DFT results

r²SCAN+U predicts that CaVP2O7 (P-1) has a bulk modulus of 80 GPa. r²SCAN+rVV10 predicts that MgHgZn2Te4 (I-42m) has a bulk modulus of 46 GPa. r²SCAN gives KCuZrTe3 (P21/m) a bulk modulus of 25 GPa. r²SCAN gives KPd2Pb (Pmmn) a bulk modulus of 27 GPa. r²SCAN predicts that Mn3ZnN antiperovskite has a bulk modulus of 132 GPa. r²SCAN+rVV10 gives PdInSn2 (Cmce) a bulk modulus of 81 GPa. r²SCAN+rVV10 gives KInO (C2/m) a bulk modulus of 30 GPa. r²SCAN+rVV10 gives smithsonite (ZnCO3) a bulk modulus of 142 GPa. Experiment gives it a bulk modulus of 124 GPa (compression equation of state).